DFT results

InGa4P4Sb [R3m] by MACE-MPA-0 (machine-learned potential) (remark: without LO-TO splitting) => maximum zone-center phonon frequency (no LO-TO splitting) 352 cm⁻¹
CdS [P63mc] by DFT-PBEsol (remark: without LO-TO splitting) => maximum zone-center phonon frequency (no LO-TO splitting) 297 cm⁻¹ [observed: CdS (F-43m): highest zone-centre phonon = 246 cm⁻¹ (film, 4.1 nm, 100 K, in situ resonant Raman)]
Sr3BAsO3 [P63/mmc] by MACE-MPA-0 (machine-learned potential) (remark: without LO-TO splitting) => maximum zone-center phonon frequency (no LO-TO splitting) 1193 cm⁻¹
NbFeSb [F-43m], [001]–[110] shear strain: +6.75% by DFT-r2SCAN (remark: without LO-TO splitting) => maximum zone-center phonon frequency (no LO-TO splitting) 283 cm⁻¹